Calculated properties

1. LaYRu₂Co₂B₄ [C222], [100] axis strained uniaxially by -0.75%: r²SCAN lattice constant a 5.291 Å, lattice constant b 9.805 Å, lattice constant c 5.341 Å, density 7.083 g/cm³, mean distance to the nearest neighbour 2.253 Å, shortest distance from Co to its first shell of neighbours 2.043 Å
2. FePt₄Ni₄ [I4/mmm]: PBEsol lattice constant a 7.829 Å, lattice constant c 3.726 Å, density 15.58 g/cm³, mean distance to the nearest neighbour 2.514 Å, mean distance from Pt to its 12 nearest neighbours 2.652 Å
3. GeBi₂S₄ [R-3m]: r2SCAN+rVV10 lattice constant a 3.958 Å, lattice constant c 37.58 Å, density 6.046 g/cm³, mean distance to the nearest neighbour 2.720 Å
4. CuNiO₂ [C2/m]: PBEsol lattice constant a 5.278 Å, lattice constant b 2.812 Å, lattice constant c 5.471 Å, density 6.895 g/cm³, mean distance to the nearest neighbour 1.974 Å, mean distance from Cu to its 4 nearest neighbours 1.992 Å
5. tetraphosphorus pentasulfide (P₄S₅) [P2₁]: r2SCAN+D3(BJ) lattice constant a 6.348 Å, lattice constant b 10.88 Å, lattice constant c 6.645 Å, density 2.208 g/cm³, mean distance to the nearest neighbour 2.064 Å, β of the conventional cell 111.3 ° [experiment: density 2.17 g/cm³ (α, 298 K, monoclinic)]
6. CsCl-type CoHf: r²SCAN lattice constant a 3.169 Å, density 12.39 g/cm³, mean distance to the nearest neighbour 2.745 Å, mean distance from Hf to its 8 nearest neighbours 2.745 Å [experiment: a = 3.165 Å (primitive cubic, powder, mechanically alloyed)]
7. Si₃Ge₂Sn [I-4m2], at 2 GPa: r²SCAN lattice constant a 3.984 Å, lattice constant c 17.03 Å, density 4.279 g/cm³, mean distance to the nearest neighbour 2.417 Å, shortest distance from Ge to its first shell of neighbours 2.398 Å, longest distance from Ge to its first shell of neighbours 2.569 Å
8. ε-Hf₃N₂, at 4.5 GPa: r²SCAN lattice constant a 3.189 Å, lattice constant c 23.16 Å, density 13.77 g/cm³, mean distance to the nearest neighbour 2.255 Å, mean distance from the Hf site to its first shell of neighbours 2.260 Å [experiment: Hf3N2 (ε, R-3m) at ambient pressure: a = 3.206, c = 23.26 Å (X-ray powder diffraction)]
9. Ta₅Ru [P4/mmm]: r²SCAN lattice constant a 3.221 Å, lattice constant c 9.941 Å, density 16.20 g/cm³, mean distance to the nearest neighbour 2.802 Å
10. SrBi₂ZrO₆ [R3], at 4 GPa: r²SCAN lattice constant a 5.982 Å, lattice constant c 14.59 Å, density 7.636 g/cm³, mean distance to the nearest neighbour 2.175 Å
11. Mg₅ZnO₆ [P-6m2]: r²SCAN lattice constant a 3.477 Å, lattice constant c 12.62 Å, density 3.556 g/cm³, mean distance to the nearest neighbour 2.008 Å, shortest distance from Mg to its first shell of neighbours 2.008 Å, longest distance from Mg to its first shell of neighbours 2.114 Å
12. phosphorus trifluoride (PF₃) [Ama2], at 1 GPa: r2SCAN+D3(BJ) (remark: doubtful) lattice constant a 7.622 Å, lattice constant b 7.922 Å, lattice constant c 4.107 Å, change in volume -10.08 %
13. ZnY₂O₄ [Fd-3m]: r²SCAN lattice constant a 9.264 Å, density 5.133 g/cm³, mean distance to the nearest neighbour 2.141 Å, mean distance from Zn to its 4 nearest neighbours 2.089 Å
14. potassium azide (KN₃) [R-3m]: HSE06 lattice constant a 4.221 Å, lattice constant c 16.24 Å, density 1.612 g/cm³, mean distance to the nearest neighbour 1.600 Å [experiment: KN3 (I4/mcm): density 2.04 g/cm³ (293 K)]
15. CsKCd₂P₂ [P-3m1]: r²SCAN lattice constant a 4.417 Å, lattice constant c 10.74 Å, density 4.198 g/cm³, mean distance to the nearest neighbour 2.932 Å
16. CoGeN₂ [P6₃/mmc]: PBEsol lattice constant a 2.846 Å, lattice constant c 11.46 Å, density 6.595 g/cm³, mean distance to the nearest neighbour 1.903 Å
17. BeZnGeSiAs₄ [I-4]: r²SCAN lattice constant a 5.495 Å, lattice constant c 10.94 Å, density 4.772 g/cm³, mean distance to the nearest neighbour 2.330 Å
18. Li₃Tl [Fm-3m], at 3 GPa: r²SCAN lattice constant a 6.427 Å, density 5.635 g/cm³, mean distance to the nearest neighbour 2.783 Å [experiment: Li3Tl (Fm-3m) at ambient pressure: a = 6.671 Å (diffraction)]
19. gallium vanadate (GaVO₄) [F-43m]: r²SCAN lattice constant a 8.106 Å, density 2.303 g/cm³, mean distance to the nearest neighbour 1.716 Å
20. Ca₂HgF₆ [Immm]: r²SCAN lattice constant a 3.866 Å, lattice constant b 5.486 Å, lattice constant c 11.65 Å, density 5.308 g/cm³, mean distance to the nearest neighbour 2.362 Å, shortest distance from F to its first shell of neighbours 2.356 Å
21. Pt₈NiPd [P4/m], under biaxial strain of +0.8% in the (001) plane: r²SCAN lattice constant a 6.221 Å, lattice constant c 3.861 Å, density 19.18 g/cm³, mean distance to the nearest neighbour 2.721 Å, shortest distance from Pt to its first shell of neighbours 2.709 Å, longest distance from Pt to its first shell of neighbours 2.842 Å
22. Pd2CuSn [I4/mmm]: r²SCAN lattice constant a 4.069 Å, lattice constant c 7.405 Å, density 10.70 g/cm³, mean distance to the nearest neighbour 2.751 Å, shortest distance from Pd to its first shell of neighbours 2.751 Å, longest distance from Pd to its first shell of neighbours 2.877 Å [experiment: Pd2CuSn (cabriite, Pmmm): density 10.73 g/cm³ (X-ray density)]
23. Pt₂NiAl₃ [R3m], under biaxial strain of +1% in the (11-20) plane: r²SCAN lattice constant a 4.062 Å, lattice constant c 21.08 Å, density 8.880 g/cm³, mean distance to the nearest neighbour 2.503 Å, shortest distance from Pt to its first shell of neighbours 2.477 Å, longest distance from Pt to its first shell of neighbours 2.613 Å
24. Ca4Pd4ZnHg [C2/m]: r²SCAN lattice constant a 7.259 Å, lattice constant b 8.636 Å, lattice constant c 7.236 Å, density 6.470 g/cm³, mean distance to the nearest neighbour 2.758 Å, β of the conventional cell 105.4 °